crystal	symmetry	case	method	volume [Å³ per atom]	expt.
Hf3Bi	Pm-3n	-	r2SCAN+rVV10	22	-
La-Pt-Ga compound LaPtGa$_{3}$	I4mm, #107	-	r2SCAN+SOC	20	-
Sr$_{3}$SiO	Imma, #74	-	MACE-MPA-0 (machine-learned potential)	26	Sr3SiO (Pnma): volume 25.54 Å³/atom (diffraction)
ε-bismuth trioxide	-	-3% biaxial strain in the (100) plane	DFT (LDA)	17	unstrained Bi2O3 (Pccn): volume 17.62 Å³/atom (293 K, diffraction)
TaMo$_{2}$S$_{5}$Se	P3m1, #156	-	BEEF-vdW	20	-
magnesium zinc oxide (Mg$_{3}$ZnO$_{4}$)	Pm$\bar{3}$m, #221	-	PET-OMat-S+D3(BJ) (machine-learned potential)	10	-
Nb-Ni-Cu-Al compound NbNiCuAl	F$\bar{4}$3m, #216	-	hybrid DFT (HSE06)	14	-
NaCuHgHfSSe$_{3}$	P1, #1	-	PBEsol0	26	-